Simulation summary

[optB88-vdW] PdAu2Cu2Zn2 (space group C2/m), (001) surface, 18.8 Å film (remark: doubtful: it includes the strain energy of another functional's geometry): surface energy per unit area = 1.56 J/m2
[PBEsol+D3] CsClF₆ (space group R3̄), Fᵢ⁰ center, relative to the pure elements, supercell of 24 atoms (remark: doubtful: it includes the strain energy of another functional's geometry): defect formation enthalpy ΔHf = 0.92 eV
[DFT-r2SCAN] Sn6GeSi5 (space group P3m1), neutral F interstitial, 36-atom cell, from the pure elements: defect formation enthalpy ΔHf = -2.62 eV
[DFT-PBEsol] hafnium oxide (HfO₂) (space group C2/m), (100) surface plane, d_slab = 10.3 Å: calculated minimum direct band gap = 4.224 eV [experimental value: bulk HfO2 (monoclinic, P21/c): smallest direct gap 5.61 eV (powder, 300 K, diffuse reflectance)]
[DFT (LDA)] Mg₂Zr₃Pd₃ intermetallic (space group P6₃/mcm), Mg_Zr⁰ center, supercell of 32 atoms: DOS within ~0.4 eV of EF = 0.781 states/eV per atom
[rVV10] CaAuSb (calcium gold antimonide) (space group P6₃mc): DOS within ~0.2 eV of EF = 0.063 states/eV per atom
[DFT-HSE06] Hf₄N₅ (hafnium nitride) (space group I4/m), V_Hf⁰ center, supercell of 36 atoms, under nitrogen-rich conditions (remark: doubtful: it includes the strain energy of another functional's geometry): defect formation enthalpy ΔHf = -0.09 eV
[DFT-HSE06] Ru₂O₅ (ruthenium oxide) (space group C2/m), V_Ru⁰ center, supercell of 28 atoms, under oxygen-rich conditions (remark: doubtful: it includes the strain energy of another functional's geometry): defect formation enthalpy ΔHf = 3.33 eV
[DFT (LDA)] Bi₃Te₂Se (space group P3̄m1), Te_Se⁰ center, relative to the pure elements, supercell of 36 atoms (remark: doubtful: it includes the strain energy of another functional's geometry): defect formation enthalpy ΔHf = 0.33 eV
[DFT-PBEsol] TlGeSbBr₆(112̄0) (space group P312), d_slab = 10.7 Å: surface energy per unit area = 0.14 J/m2
[DFT-r2SCAN] BaNiSb (space group P213), (001) surface, 13.6 Å film: surface energy per unit area = 0.64 J/m2
[DFT-r2SCAN] H₂P₂ZrO₆, nanosheet: a = 5.458 Å, out-of-plane distance between the outermost atoms = 6.054 Å
[DFT-PBEsol] KBaSb (potassium barium antimonide) (space group F4̄3m): ΔHf = -0.76 eV atom⁻¹
[DFT-PBEsol] MnGa₂S₂Se₂ (space group P1), Sn_Ga center (site 2 of 2), 1/10 substitution: total magnetization of the cell = 24 Bohr magnetons, maximum local spin moment = 4.113 Bohr magnetons
[r2SCAN+rVV10] MgCdZn2Te4 (space group P3m1), (11-20) surface, 4.4 Å film: EA = 2.94 eV
[DFT-PBEsol] aluminum nitride (AlN), Au_Al center, 1/36 substitution: total magnetization of the cell = 2 Bohr magnetons, maximum local spin moment = 0.482 Bohr magnetons